r²SCAN run on Hg3Zn5S6Te2 (P3m1), +1% uniaxial strain along [0001] finished: a-axis lattice constant = 4.065 Å, unit-cell edge length c = 27.06 Å, theoretical density = 5.902 g/cm^3, ⟨d_NN⟩ = 2.426 Å, minimum distance from S to its nearest neighbors = 2.307 Å, longest center-to-vertex distance in the S coordination polyhedron = 2.562 Å
PET-OMAD-S+D3(BJ) (machine-learned potential) run on trigonal Al6Te2Se3S (P3m1) finished: volume per atom = 25 Å³/atom
MACE-MPA-0+D3(BJ) (machine-learned potential) run on tetragonal SnZrO3 (P4mm), ε = +1% along [110], all other strain components zero finished: energy difference ΔE with respect to the unstrained lattice = 0.853 meV per atom, applied uniaxial stress (σ > 0 for tension) = 1.826 GPa
LDA run on orthorhombic Zr2Nb4FeAs2 (Amm2) finished: DOS within ~0.2 eV of E_F = 0.521 states/eV per atom
r²SCAN+rVV10 run on rhombohedral ordered CGe0.5Si0.5 (R3m), at 4 GPa finished: volume per atom = 12 Å³/atom
r²SCAN run on hexagonal Zr4HfSiN2 (P-6m2), (0001)-plane biaxial strain: +2.4% finished: DOS within ~0.2 eV of E_F = 0.625 states/eV per atom, energy difference ΔE with respect to the unstrained lattice = 16.53 meV per atom, average in-plane stress (σ_xx + σ_yy)/2 (tensile > 0) = 6.289 GPa
HSE06+D3 run on monoclinic C2H6Cl2SSe (P21) finished: computed electronic band gap = 3.9 eV
SevenNet-l3i5 (machine-learned potential) run on InBr2I (P63/mmc) (remark: doubtful: it relaxed to a cell whose proportions differ from the given one's by over 8%) finished: volume per atom = 47 Å³/atom
HSE run on tetragonal Ag6HgGa (P4/mmm) finished: compression modulus = 84 GPa
M06 run on monoclinic La2WO6 (C2/m) finished: computed direct band gap = 3.952 eV
SevenNet-l3i5 (machine-learned potential) run on monoclinic Ta6O (C2/m) finished: G_Hill = 58.32 GPa, E_VRH = 156.0 GPa, Poisson's ratio ν_H in the Hill approximation = 0.338, v_L (polycrystal) = 3.881 km/s, transverse wave speed c_T in a polycrystalline solid = 1.921 km/s, θ_D from the mean sound velocity = 252.0 K
r²SCAN run on monoclinic Ga2In2Se3Te3 (P2/m) finished: DOS within ~0.2 eV of E_F = 0.244 states/eV per atom
HSE run on tetragonal Ba2MnTeO6 (P4/mmm), P4/mmm atomic arrangement with 67% mixed pairs finished: DOS within ~0.4 eV of E_F = 0.082 states/eV per atom, degree of spin polarisation around E_F = -2.42 %, maximum spin magnetic moment on a single atom = 4.164 Bohr magnetons; vs experimental value: Ba2MnTeO6 (Fm-3m): ordered moment = 4.34 μB (for Mn, 2.1 K, neutron powder diffraction)
HSE06@PBE run on CdZnS2 (P3m1) finished: computed electronic band gap = 2.4 eV
r²SCAN+SOC run on tetragonal La2Pd4Al3Si (P-4m2), (100)-plane biaxial strain: +2.4%, cell clamped out of plane (remark: doubtful) finished: DOS within ~0.2 eV of E_F = 0.583 states/eV per atom
r²SCAN run on monoclinic Ag2YGaGeO6 (C2), at 6 GPa finished: volume per atom = 13 Å³/atom
HSE run on SrPd5Ga2 (Immm), -1.2% biaxial strain in the (100) plane finished: computed electronic band gap = 0.0 eV
r²SCAN+D3(BJ) run on monoclinic TaSn2Pt2Se10 (C2/m) finished: formation energy from the elements = -0.5 eV/atom
GGA-PBEsol run on rhombohedral CsBrF2 (R-3m), lattice fixed to that of RbBrF2 finished: elastic stiffness c11 = 30.64 GPa, elastic stiffness c12 = 31.53 GPa, elastic stiffness c13 = 28.76 GPa, elastic stiffness c33 = 26.34 GPa, elastic stiffness c44 = -5.49 GPa
BLYP run on tetragonal Al2SSe2 (I41md), [110] axis strained uniaxially by -3.6% finished: average electron effective mass = 0.30 m_0
r²SCAN run on monoclinic VP4 (C2/c), (100)-plane biaxial strain: +0.5% finished: DOS within ~0.2 eV of E_F = 0.462 states/eV per atom, energy difference ΔE with respect to the unstrained lattice = 0.579 meV per atom, average in-plane stress (σ_xx + σ_yy)/2 (tensile > 0) = 1.187 GPa
LDA run on monoclinic CuV3O8 (C2/m) (remark: doubtful: it includes the strain energy of another functional's geometry) finished: formation energy from the elements = -2.3 eV/atom
r²SCAN run on orthorhombic ScSi2 (Cmcm) finished: volume per atom = 17 Å³/atom; vs experimental value: ScSi2 (P6/mmm): volume = 15.02 Å³/atom (diffraction)
r²SCAN+rVV10 run on rhombohedral Sc2SeTe2 (R-3m) finished: volume per atom = 28 Å³/atom
HSE run on CsK2MnSe4 (I-42m) finished: computed electronic band gap = 1.1 eV
GGA-PBEsol run on chalcopyrite BeGeN2 finished: orientationally averaged effective hole mass (harmonic average) = 0.544 m_0, G_Hill = 145.6 GPa, E_VRH = 352.3 GPa, elastic stiffness c11 = 319.5 GPa, elastic stiffness c12 = 141.1 GPa
r²SCAN run on WReSeS3, 2D sheet finished: a-axis lattice constant = 3.182 Å, b = 5.626 Å, ⟨d_NN⟩ = 2.409 Å, thickness d from the bottommost to the topmost atom = 3.263 Å
BLYP run on tetragonal Ni9AuSn2 (P4/mmm) finished: computed electronic band gap = 0.0 eV
HSE run on orthorhombic V2TaNbO8 (Cmm2), spin-polarized, FM finished: maximum spin magnetic moment on a single atom = 1.857 Bohr magnetons
PBEsol+SOC run on tetragonal LaAuAg (I4mm), lattice fixed to that of HfAuAg finished: DOS within ~0.2 eV of E_F = 0.415 states/eV per atom
r²SCAN+D3(BJ) run on monoclinic ordered Hf0.25Zr0.75S2 (C2/m), applied [010]–[100] shear of +1.8% finished: energy difference ΔE with respect to the unstrained lattice = 0.348 meV per atom, shear stress component = 0.277 GPa
r²SCAN run on trigonal ZrV5C4 (P3m1), lattice fixed to that of ZrTi5C4 finished: ⟨d_NN⟩ = 2.080 Å, mean radius of the first coordination shell around the vanadium site = 2.115 Å